{"formula": "Li3As (lithium arsenide)", "sg": "P63/mmc", "xc": "HSE06@PBE", "calculated smallest valence-to-conduction band gap at the same k-point [eV]": 2.565}
{"formula": "ordered Cs0.5Na0.5Cl", "sg": "Cmcm", "xc": "PBE0@PBE", "calculated smallest valence-to-conduction band gap at the same k-point [eV]": 6.869}
{"formula": "HfS2Se2Zr", "sg": "P-3m1", "case": "+2% biaxial (0001) strain at constant perpendicular cell length", "xc": "PBE+D3(BJ)", "calculated smallest valence-to-conduction band gap at the same k-point [eV]": 1.023}
{"formula": "GeO2 (germania)", "sg": "I41/amd", "case": "at the lattice parameters of TiO2", "xc": "PBE0", "calculated smallest valence-to-conduction band gap at the same k-point [eV]": 4.401, "experiment": "unstrained GeO2 (rutile, P42/mnm): band gap = 4.68 eV (10 K, optical absorption)"}
{"formula": "In2Ga2SSe3", "sg": "P3m1", "case": "at 2 GPa", "xc": "PBE+D3(BJ)", "calculated smallest valence-to-conduction band gap at the same k-point [eV]": 0.539}
{"formula": "As3SbSeTe5", "sg": "Cm", "xc": "HSE06@PBE", "calculated smallest valence-to-conduction band gap at the same k-point [eV]": 0.570}
{"formula": "AlBN2", "sg": "P3m1", "xc": "SCAN", "calculated smallest valence-to-conduction band gap at the same k-point [eV]": 5.660}
{"formula": "Hf4O10Sn", "sg": "C2/m", "xc": "DFT-PBE", "calculated smallest valence-to-conduction band gap at the same k-point [eV]": 2.836}
{"formula": "CaGaN2Tl", "sg": "Cm", "xc": "DFT-PBEsol", "calculated smallest valence-to-conduction band gap at the same k-point [eV]": 0.686}
{"formula": "ZrS2 (zirconium(IV) sulfide)", "sg": "P-3m1", "xc": "HSEsol", "calculated smallest valence-to-conduction band gap at the same k-point [eV]": 2.211}
{"formula": "KNaNb2O6 (KNN)", "sg": "R3m", "case": "under +3.6% shear between [0001] and [1-100]", "xc": "DFT-PBE", "calculated smallest valence-to-conduction band gap at the same k-point [eV]": 2.242}
{"formula": "Ga7InSSe7", "sg": "P3m1", "case": "under +2.25% shear between [1-100] and [0001]", "xc": "rSCAN", "calculated smallest valence-to-conduction band gap at the same k-point [eV]": 1.317}
{"formula": "Ge2Si", "sg": "I-4m2", "case": "(110) plane strained biaxially by +2%", "xc": "GLLB-SC", "calculated smallest valence-to-conduction band gap at the same k-point [eV]": 0.697}
{"formula": "In2GaAlO6", "sg": "P-6m2", "case": "-0.75% biaxial strain in the (0001) plane", "xc": "DFT-PBE", "calculated smallest valence-to-conduction band gap at the same k-point [eV]": 1.975}
{"formula": "CsGeCl3 (cesium germanium trichloride)", "sg": "R3m", "xc": "PBEsol+D3", "remark": "doubtful: this method may have relaxed the cell to another structure than the given one", "calculated smallest valence-to-conduction band gap at the same k-point [eV]": 0.630}
{"formula": "O3PtZn", "sg": "Cmcm", "case": "2 GPa", "xc": "DFT-r2SCAN", "calculated smallest valence-to-conduction band gap at the same k-point [eV]": 1.859}
{"formula": "BeBr2", "sg": "Ibam", "case": "-1.2% uniaxial strain along [001]", "xc": "DFT (LDA)", "calculated smallest valence-to-conduction band gap at the same k-point [eV]": 4.965}
{"formula": "Ga2AlInO6", "sg": "R3", "xc": "HSE06@PBE", "calculated smallest valence-to-conduction band gap at the same k-point [eV]": 4.097}
{"formula": "ordered Ge0.25Si0.75", "sg": "Pmn21", "case": "(001) plane strained biaxially by -0.75%", "xc": "HSE06@PBE", "calculated smallest valence-to-conduction band gap at the same k-point [eV]": 1.228}
{"formula": "Ba3P2SZn", "sg": "P4/mmm", "xc": "PBE+D3(BJ)", "calculated smallest valence-to-conduction band gap at the same k-point [eV]": 0.917}
{"formula": "Pb3SnTi2O9", "sg": "P4/mmm", "xc": "HSEsol", "calculated smallest valence-to-conduction band gap at the same k-point [eV]": 2.946}
{"formula": "GaAlSb2", "sg": "P3m1", "xc": "GW (G0W0 from PBE)", "calculated smallest valence-to-conduction band gap at the same k-point [eV]": 0.713}
{"formula": "GaN (gallium(III) nitride)", "sg": "P63/mmc", "xc": "DFT-PBEsol", "calculated smallest valence-to-conduction band gap at the same k-point [eV]": 1.713, "experiment": "GaN (2H, P63mc): band gap = 3.4 eV"}
{"formula": "ZnTe (zinc telluride)", "sg": "P6222", "xc": "PBE0@PBE", "calculated smallest valence-to-conduction band gap at the same k-point [eV]": 1.939, "experiment": "ZnTe (F-43m): band gap = 2.26 eV"}